Computed values

formula, space group, system, expt., method, volume per atom [Å^3/atom]
VNb2TaN4, R3m, under an applied pressure of 4.5 GPa, -, DFT-PBE, 10.2
Zn4Cu, C2/m, +2% [100] uniaxial strain, -, DFT-PBE, 14.2
LaSbSc2O6, R32, -, -, MACE-MPA-0 (machine-learned potential), 13.4
Ge5Sn, P3m1, -, -, MACE-MPA-0 (machine-learned potential), 25.2
Ti3SrBa2O9, P4mm, -, -, PET-OMat-S+D3(BJ) (machine-learned potential), 12.7
RuCuAl, I4mm, -, -, DFT-PBEsol, 12.8
δ′-niobium(III) nitride, P6_3/mmc, +1.6% equibiaxial strain in (0001), unstrained NbN (P63/mmc): volume = 10.55 Å³/atom (diffraction), DFT-PBE, 11.0
ordered NiGe0.125Si0.875, Pm, -, -, PET-OMat-S (machine-learned potential), 12.3
AlFeSc2O6, Fm-3m, -, -, PET-OMat-S (machine-learned potential), 10.0
Hg6TeS2Se3, Cm, -, -, PET-OMAD-S (machine-learned potential), 27.6
Hg2RbBO3F2, R32, -, -, SevenNet-l3i5 (machine-learned potential), 21.4
ordered Mg0.5Cd0.5Ga0.5Al1.5O4, R3m, -, -, DFT-PBEsol, 10.3
Au4Al5Ga3, P-42m, -, -, DFT-PBE, 18.9
ZnPtHf4, C2/m, -, -, DFT (r2SCAN), 19.3
orthorhombic nickel monogermanide, Pnma, -1.6% [100] uniaxial strain, unstrained NiGe (Pnma): volume = 13.40 Å³/atom (diffraction), DFT-PBEsol, 13.0
Cr3WO12, Pm, +1.5% equibiaxial strain in (001), -, rVV10, 12.3